ZnKGe (P4/nmm, no. 129) by DFT-r2SCAN => formation energy -0.10 eV/atom
zinc oxide by DFT-r2SCAN => formation energy -1.63 eV/atom; vs expt.: formation enthalpy -348.28 kJ/mol, or -1.8048 eV/atom (zincite, 298 K)
tychite (Na6Mg2C4O16S) by DFT-r2SCAN => formation energy -2.02 eV/atom
HfBCl (P-3m1, no. 164) by DFT-r2SCAN => formation energy -1.44 eV/atom
lutetium niobate (I41/amd, no. 141) by DFT-r2SCAN => formation energy -3.29 eV/atom
Cr3ScSe4S2 (P-1, no. 2) by DFT-HSE06 => formation energy -1.17 eV/atom
PaLiO3 (R3c, no. 161) by DFT-PBEsol => formation energy -3.17 eV/atom
PtMnI6 (R-3, no. 148) by r2SCAN+U => formation energy -0.33 eV/atom
RhAsO (Pca21) by DFT-PBE => formation energy -0.80 eV/atom
SrHg2Sn2 (C2/m) by DFT-r2SCAN => formation energy -0.40 eV/atom
ReTaTi2 (I4/mmm, no. 139) by BEEF-vdW => formation energy -0.20 eV/atom
SnMg3I6Cl2 (P-3m1, no. 164) by r2SCAN+rVV10 => formation energy -1.23 eV/atom
Sr(PF6)Cl (P4/nmm) by DFT-r2SCAN => formation energy -3.10 eV/atom
ZnOHI (Cc, no. 9) by r2SCAN+rVV10 => formation energy -1.02 eV/atom
TaSc4N5 (R-3m, no. 166) by DFT-r2SCAN => formation energy -2.01 eV/atom
AgLa2SBr5 (Cm, no. 8) by DFT-r2SCAN => formation energy -1.93 eV/atom
Al2MgGe3 (I41/amd, no. 141) by DFT-r2SCAN => formation energy 0.19 eV/atom
ThBeB2O6 (P21/c, no. 14), spin-paired calculation by DFT-r2SCAN => formation energy -3.04 eV/atom
gallium oxyhydroxide (R3m, no. 160) by r2SCAN+D4 => formation energy -1.74 eV/atom; vs expt.: GaO(OH) (Pnma): formation enthalpy -705.1 kJ/mol (powder, from solubility measurements and heat-capacity entropy)
BiMgSb2 (P4/mmm, no. 123) by r2SCAN+rVV10 => formation energy -0.04 eV/atom
Bi2AuRh2Cs2 (I4/mmm, no. 139) by DFT-r2SCAN => formation energy -0.34 eV/atom
AlTi2 (I4/mmm, no. 139) by DFT-r2SCAN => formation energy -0.30 eV/atom
Cu2TiSi2 (I4/mmm, no. 139) by r2SCAN+rVV10 => formation energy -0.31 eV/atom
Ti2BiKO6 (R3, no. 146) by DFT-HSE06 => formation energy -2.46 eV/atom